Computed values

| Compound | Space group | Case | experiment | Functional | Remark | Result |
|---|---|---|---|---|---|---|
| Cu2CdSnSeTe3 | Cm | - | - | vdW-DF3-opt1 | - | N(E) within ~0.2 eV of EF 0.074 states/eV per atom |
| C2Cl3N | P2_1/c, no. 14 | pressurized to 1.5 GPa | - | HSE06+D3(BJ) | - | effective mass of electrons 1.18 m_0 |
| Mg2CdZnO4 | Pm, no. 6 | uniaxially strained by +1.6% along [100], zero transverse strain | - | HSE06@PBE | - | theoretical VBM–CBM gap 2.91 eV |
| C4H24F12N12Zr2 | P-1, no. 2 | - | - | RS-DDH | doubtful: the cell may not be fully relaxed | theoretical VBM–CBM gap 9.34 eV |
| Ba2RuZnO6 | Fm-3m, no. 225 | - | - | HSE06 hybrid DFT | not the ground state | N(E) within ~0.2 eV of EF 0.443 states/eV per atom; spin polarization ratio near the Fermi energy 100 %; maximum site-projected spin moment 1.277 μB |
| Mn2Fe3Ga3 | Pmmm, no. 47 | - | - | OFR2 | - | magnetic moment 1.50 Bohr magnetons per atom |
| Fe2Pt3Pd2 | C2/m, no. 12 | collinear up-up-down state | - | SCAN+rVV10 | - | magnetic moment 0.33 Bohr magnetons per atom |
| Sc4CoRu3C8 | I-42m, no. 121 | - | - | PET-OMAD-S (machine-learned potential) | - | atomic volume 11.1 Å³ per atom |
| double perovskite LiLa2OsO6 | - | - | ordered moment = 1.81 μB (for Os, at 3.5 K, by neutron diffraction, on a powder) | r2SCAN meta-GGA | - | maximum site-projected spin moment 2.055 μB |
| Pt4Au2Ag3 | C2/m, no. 12 | - | - | r2SCAN meta-GGA | - | atomic volume 16.3 Å³ per atom |
| EuPd2Si2 | P4/nmm, no. 129 | - | - | HSE06 hybrid DFT | - | magnetic moment 1.42 Bohr magnetons per atom |
| TaCoIrAl5 | Pmm2, no. 25 | - | - | DFT (PBEsol) | - | theoretical VBM–CBM gap 0.00 eV |
| MnRhCl6 | C2, no. 5 | FM configuration | - | DFT (PBEsol) | - | maximum site-projected spin moment 3.611 μB |
| hexagonal zinc monoselenide | - | initialized in the wurtzite phase | volume = 22.39 Å³/atom (diffraction) | SevenNet-l3i5 (machine-learned potential) | - | atomic volume 23.7 Å³ per atom |
| Ti2TaCu6 | P6/mmm, no. 191 | pressurized to 6 GPa | - | r2SCAN meta-GGA | - | atomic volume 12.8 Å³ per atom |
| TaAu2Cu | P4/mmm, no. 123 | - | - | HSE06 hybrid DFT | doubtful: it includes the strain energy of another functional's geometry | ΔEf -0.04 eV per atom |
| Ni3Cu3Sn2 | Pmmm, no. 47 | - | - | PET-OMat-S (machine-learned potential) | - | ΔEf -0.08 eV per atom |
| Hg4Sn4S2Te5Se | P2/m, no. 10 | - | - | PET-OMat-S (machine-learned potential) | - | atomic volume 28.2 Å³ per atom |
| PdCo2Ge2 | P4/mbm, no. 127 | - | - | MACE-MPA-0 (machine-learned potential) | - | min. optical phonon freq. at Γ (imag. as negative) 45.34 cm-1 |
| HfFeCo4 | F-43m, no. 216 | - | - | r2SCAN meta-GGA | - | N(E) within ~0.2 eV of EF 0.753 states/eV per atom; spin polarization ratio near the Fermi energy -44.19 %; maximum site-projected spin moment 3.094 μB |
| Ni8Sn3 | C2/m, no. 12 | - | - | DFT (PBEsol) | - | atomic volume 12.7 Å³ per atom |
| Ti6PtIn | Pm-3, no. 200 | - | - | SCAN+rVV10 | - | N(E) within ~0.2 eV of EF 1.039 states/eV per atom |
| Re2Pt2Se5Te3 | P3m1, no. 156 | - | - | rVV10 | - | ΔEf -0.04 eV per atom |
| NiAgPd2Al2 | P3m1, no. 156 | - | - | HSE06 hybrid DFT | - | atomic volume 14.2 Å³ per atom |